Computed values

| Formula | Symmetry | Case | Theory | Result | observed |
|---|---|---|---|---|---|
| PdAu2In | I-4m2 | Zn substituting for In, 1 in 8 | r2SCAN+SOC | density of electronic states g(E) within roughly 0.4 eV on either side of the Fermi level 0.325 states/eV per atom | - |
| ZrTiV2Si8 | P1 | - | HSE06 | density of electronic states g(E) within roughly 0.4 eV on either side of the Fermi level 0.338 states/eV per atom | - |
| Zr2TaNbTe8 | P-3m1 | Bi substituting for Te (site 1 of 4), 1 in 24 | rVV10 | density of electronic states g(E) within roughly 0.4 eV on either side of the Fermi level 0.550 states/eV per atom | - |
| niobium(II) oxide | #221 | substitutional S impurity at the O site, 1/12 substitution | HSE06 | density of electronic states g(E) within roughly 0.4 eV on either side of the Fermi level 0.269 states/eV per atom | - |
| scandium aluminum oxide Sc9Al3O2 | #164 | substitutional Zn impurity at the Al site (site 1 of 2), 1/6 substitution | LDA | density of electronic states g(E) within roughly 0.4 eV on either side of the Fermi level 0.841 states/eV per atom | - |
| yttrium iron carbide YFeC | #131 | - | HSE06 | density of electronic states g(E) within roughly 0.4 eV on either side of the Fermi level 0.287 states/eV per atom; spin polarization ratio near the Fermi energy 15.66 %; largest atomic spin magnetic moment 2.696 Bohr magnetons | - |
| tin germanide Sn3Ge4 | #2 | substitutional Si impurity at the Sn site (site 3 of 3), 1/12 substitution | HSE06 | density of electronic states g(E) within roughly 0.4 eV on either side of the Fermi level 0.034 states/eV per atom | - |
| tantalum niobium gallium nitride Ta2NbGaN | #36 | - | r2SCAN | density of electronic states g(E) within roughly 0.4 eV on either side of the Fermi level 0.404 states/eV per atom; shear modulus (VRH average) 106.2 GPa; VRH Young's modulus 277.1 GPa; ΔE_mix vs. Cmcm Ta3GaN and Cmcm Nb3GaN -5.532 meV per atom; Voigt-Reuss-Hill Poisson ratio ν_VRH 0.305; polycrystalline longitudinal sound velocity 5.507 km/s | - |
| Zr3IrRhAuZn3 | #143 | substitutional Li impurity at the Zn site, 1/9 substitution | HISS | density of electronic states g(E) within roughly 0.4 eV on either side of the Fermi level 0.471 states/eV per atom | - |
| Mn-Rh-Bi compound MnRhBi3 | #12 | - | AM05 | density of electronic states g(E) within roughly 0.4 eV on either side of the Fermi level 0.555 states/eV per atom; spin polarization ratio near the Fermi energy -9.82 %; largest atomic spin magnetic moment 4.064 Bohr magnetons | - |
| Ge2SiC | Pm | neutral C interstitial, 24-atom cell | v2-sregTM | density of electronic states g(E) within roughly 0.4 eV on either side of the Fermi level 0.121 states/eV per atom | - |
| Mg-Zr-Ta compound Mg5ZrTa3 | #44 | - | SG4 | density of electronic states g(E) within roughly 0.4 eV on either side of the Fermi level 0.593 states/eV per atom; ΔE_mix vs. I4/mmm Mg5Zr4 and I4/mmm Mg5Ta4 4.023 meV per atom | - |
| ordered Fe3Al0.5Ga0.5 | #38 | - | r2SCAN | density of electronic states g(E) within roughly 0.4 eV on either side of the Fermi level 0.552 states/eV per atom; spin polarization ratio near the Fermi energy -42.32 %; largest atomic spin magnetic moment 2.474 Bohr magnetons | - |
| Pd2Al | Pnma | Mo substituting for Pd (site 2 of 2), 12.5% Mo | PBEsol | density of electronic states g(E) within roughly 0.4 eV on either side of the Fermi level 0.554 states/eV per atom | - |
| La5Rh2Ge | Fmmm | - | BEEF-vdW | density of electronic states g(E) within roughly 0.4 eV on either side of the Fermi level 0.972 states/eV per atom | - |
| Ca-Rh-Zn compound Ca3RhZn3 | #2 | - | r2SCAN | density of electronic states g(E) within roughly 0.4 eV on either side of the Fermi level 0.564 states/eV per atom | - |
| Pd-Ni-Au-In compound PdNiAuIn | #47 | neutral missing Au atom, simulation box of 32 atoms | HSE06 | density of electronic states g(E) within roughly 0.4 eV on either side of the Fermi level 0.237 states/eV per atom | - |
| hexagonal iron monogermanide | - | substitutional Cr impurity at the Fe site, 1/18 substitution | HSE12 | density of electronic states g(E) within roughly 0.4 eV on either side of the Fermi level 0.274 states/eV per atom; spin polarization ratio near the Fermi energy 11.88 %; largest atomic spin magnetic moment 2.852 Bohr magnetons | - |
| 4H hexagonal metallic silver | - | substitutional Mg (site 1 of 2), 1/48 substitution | HSE06 | density of electronic states g(E) within roughly 0.4 eV on either side of the Fermi level 0.232 states/eV per atom | - |
| thallium technetium chloride Tl2TcCl6 | #225 | neutral Tl antisite on the Tc site, simulation box of 36 atoms | PBEsol | density of electronic states g(E) within roughly 0.4 eV on either side of the Fermi level 0.631 states/eV per atom | - |
| tetragonal spinel ZnV2O4 | - | - | r2SCAN | density of electronic states g(E) within roughly 0.4 eV on either side of the Fermi level 0.455 states/eV per atom; largest atomic spin magnetic moment 1.553 Bohr magnetons | ordered moment 0.65 μB (for V, 1.8 K, neutron powder diffraction) |
| MgLi3 | Pm-3m | Hg substituting for Li, 1 in 24 | SOGGA | density of electronic states g(E) within roughly 0.4 eV on either side of the Fermi level 0.415 states/eV per atom | - |
| platinum telluride Pt2Te3 | #12 | substitutional W impurity at the Pt site (next to 3 Pt and 3 Te), 1/12 substitution | vdW-DF-cx | density of electronic states g(E) within roughly 0.4 eV on either side of the Fermi level 0.364 states/eV per atom | - |
| PdCuAsO | #129 | - | r2SCAN-L | density of electronic states g(E) within roughly 0.4 eV on either side of the Fermi level 0.567 states/eV per atom | - |